Calculated properties

Within MACE-MPA-0 (machine-learned potential), ZrGeO₄ [Cmmm] is found to have a volume per atom of 11.5 Å3/atom. In the lab, ZrGeO4 (I41/a) shows a volume of 10.41 Å³/atom (diffraction).
Within r²SCAN+rVV10, CrO₂ [R3m] is found to have a volume per atom of 9.5 Å3/atom. Experiment gives CrO2 (P42/mnm) a volume of 9.50 Å³/atom (diffraction).
Hf2Ta2InGa [P2/c] (2 + 2 superlattice) was studied in PET-OMat-S (machine-learned potential), where its volume per atom equals 19.6 Å3/atom.
Within PET-OMat-S (machine-learned potential), Mn₄Al₂InGa [P4/mmm] (periodic 1/1 multilayer) is found to have a volume per atom of 14.2 Å3/atom.
1T-HfSe₂ was studied in r²SCAN+D3(BJ), where its volume per atom equals 25.1 Å3/atom.
Within PET-OMat-S (machine-learned potential), In [I4/mmm] (remark: doubtful) is found to have a volume per atom of 27.7 Å3/atom. Measurements on it find a volume of 26.02 Å³/atom (diffraction).
Hf₃Nb₃Si₂ [R3̄] (periodic 2/2 multilayer) was studied in PBEsol, where its volume per atom equals 17.6 Å3/atom.
La₂AuZnSiGe [P3m1] (periodic 2/2 multilayer) was studied in r2SCAN, where its volume per atom equals 23.5 Å3/atom.
Within optB86b-vdW, TiWMn [I4mm] is found to have a volume per atom of 14.0 Å3/atom.
Within PET-OMat-S (machine-learned potential), HfZrZnN [C2/m] (periodic 2/2 multilayer) is found to have a volume per atom of 15.5 Å3/atom.
TiCdMg₂ [P4/mmm] was studied in HSE06, where its volume per atom equals 19.7 Å3/atom.
Within MACE-MPA-0 (machine-learned potential), SrPd₂Al [Pmmn] is found to have a volume per atom of 22.8 Å3/atom.
Within r2SCAN, Zr2InN [R-3m] (remark: doubtful) is found to have a volume per atom of 17.5 Å3/atom.
MgZnS₂ [P3m1] (periodic 3/3 multilayer) was studied in BLYP+U, where its volume per atom equals 22.6 Å3/atom.
Within MACE-MPA-0 (machine-learned potential), Zr4MnFe3 [P4/mmm] is found to have a volume per atom of 16.1 Å3/atom.
Cs₂Pb₂AsP [R3m] (periodic 1/1 multilayer) was studied in PET-OMAD-S (machine-learned potential), where its volume per atom equals 35.4 Å3/atom.